{"formula": "As2 B3 Sb1", "sg": "No. 156", "xc": "DFT-PBEsol", "aggregate shear-wave velocity VS [km/s]": 4.404, "θD from the mean sound velocity [K]": 584.8}
{"formula": "Y3ScSb4", "sg": "Pm-3m", "xc": "DFT-PBEsol", "aggregate shear-wave velocity VS [km/s]": 2.510, "θD from the mean sound velocity [K]": 274.5}
{"formula": "Ca4 Se1 Te3", "sg": "No. 221", "xc": "PET-OMAD-S (machine-learned potential)", "aggregate shear-wave velocity VS [km/s]": 2.461, "θD from the mean sound velocity [K]": 261.5}
{"formula": "wurtzite ZnO", "sg": "P63mc", "case": "+0.75% uniaxial strain along [0001]", "xc": "DFT-PBEsol", "aggregate shear-wave velocity VS [km/s]": 2.643, "θD from the mean sound velocity [K]": 389.6, "experiment": "unstrained ZnO (P63mc): Debye temperature = 414 K (calorimetric, T→0 limit from published cryogenic heat capacities); unstrained ZnO (ZnO structure, P63mc): transverse speed of sound = 2.8 km/s (polycrystal)"}
{"formula": "La4 O4 S1 Se1", "sg": "No. 12", "xc": "PET-OMAD-S (machine-learned potential)", "aggregate shear-wave velocity VS [km/s]": 2.522, "θD from the mean sound velocity [K]": 310.2}
{"formula": "magnesium silicide (Mg₂Si)", "sg": "No. 225", "case": "under uniaxial strain of +3% in the [111] direction", "xc": "DFT-PBEsol", "aggregate shear-wave velocity VS [km/s]": 4.749, "θD from the mean sound velocity [K]": 559.4, "experiment": "unstrained Mg2Si (Fm-3m): Debye temperature = 578 K (from elastic constants, from measured elastic constants)"}
{"formula": "TiSiC2", "sg": "P3m1", "case": "-1% uniaxial strain along [1-100]", "xc": "DFT-PBEsol", "aggregate shear-wave velocity VS [km/s]": 4.636, "θD from the mean sound velocity [K]": 685.3}
{"formula": "Ba1 Sr3 Te4", "sg": "No. 221", "xc": "PET-OMAD-S (machine-learned potential)", "aggregate shear-wave velocity VS [km/s]": 1.961, "θD from the mean sound velocity [K]": 193.7}
{"formula": "Cs1 K2 La3 S6", "sg": "No. 12", "xc": "DFT-PBEsol", "aggregate shear-wave velocity VS [km/s]": 2.405, "θD from the mean sound velocity [K]": 257.6}
{"formula": "Br1 I1 Rb2", "sg": "No. 123", "xc": "DFT-PBEsol", "aggregate shear-wave velocity VS [km/s]": 1.302, "θD from the mean sound velocity [K]": 121.9}
{"formula": "In2 P1 Sb1", "sg": "No. 115", "xc": "PET-OMAD-S (machine-learned potential)", "aggregate shear-wave velocity VS [km/s]": 2.082, "θD from the mean sound velocity [K]": 223.7}
{"formula": "Na8 O1 S3", "sg": "No. 221", "xc": "PET-OMAD-S (machine-learned potential)", "aggregate shear-wave velocity VS [km/s]": 2.951, "θD from the mean sound velocity [K]": 356.2}
{"formula": "InGaBP3", "sg": "Imm2", "xc": "DFT-PBEsol", "aggregate shear-wave velocity VS [km/s]": 3.484, "θD from the mean sound velocity [K]": 436.6}
{"formula": "ZnHg3Se4", "sg": "P-43m", "xc": "DFT-PBEsol", "aggregate shear-wave velocity VS [km/s]": 1.492, "θD from the mean sound velocity [K]": 166.3}
{"formula": "Al2 In1 P2 Sb1", "sg": "No. 119", "xc": "DFT-PBEsol", "aggregate shear-wave velocity VS [km/s]": 2.975, "θD from the mean sound velocity [K]": 338.3}
{"formula": "Al1 Cu2 Ni1", "sg": "No. 10", "xc": "DFT-PBE", "aggregate shear-wave velocity VS [km/s]": 2.586, "θD from the mean sound velocity [K]": 375.9}
{"formula": "Ge1 Mg4 Sn1", "sg": "No. 123", "xc": "DFT-PBEsol", "aggregate shear-wave velocity VS [km/s]": 3.126, "θD from the mean sound velocity [K]": 359.7}
{"formula": "H8 Nb1 Ti3", "sg": "No. 221", "xc": "PET-OMAD-S (machine-learned potential)", "aggregate shear-wave velocity VS [km/s]": 1.371, "θD from the mean sound velocity [K]": 241.9}
{"formula": "Al2 Ga1 N3", "sg": "No. 156", "case": "under biaxial strain of -2% in the (0001) plane", "xc": "DFT-PBEsol", "aggregate shear-wave velocity VS [km/s]": 5.097, "θD from the mean sound velocity [K]": 773.6}
{"formula": "Hf4C3N", "sg": "Pm-3m", "xc": "DFT-PBEsol", "aggregate shear-wave velocity VS [km/s]": 3.956, "θD from the mean sound velocity [K]": 567.0}
{"formula": "Li3 Na5 Te4", "sg": "No. 215", "xc": "PET-OMAD-S (machine-learned potential)", "aggregate shear-wave velocity VS [km/s]": 1.726, "θD from the mean sound velocity [K]": 188.1}
{"formula": "Al1 B1 Ga2 N4", "sg": "No. 111", "case": "under biaxial strain of +2.25% in the (001) plane", "xc": "DFT-PBEsol", "aggregate shear-wave velocity VS [km/s]": 5.237, "θD from the mean sound velocity [K]": 807.4}
{"formula": "B2 N1 P1", "sg": "No. 115", "xc": "GFN1-xTB (tight binding)", "aggregate shear-wave velocity VS [km/s]": 7.793, "θD from the mean sound velocity [K]": 1241}
{"formula": "Al3 B1 N2 P2", "sg": "No. 115", "case": "under uniaxial strain of +0.8% in the [001] direction", "xc": "DFT-PBEsol", "aggregate shear-wave velocity VS [km/s]": 5.638, "θD from the mean sound velocity [K]": 794.4}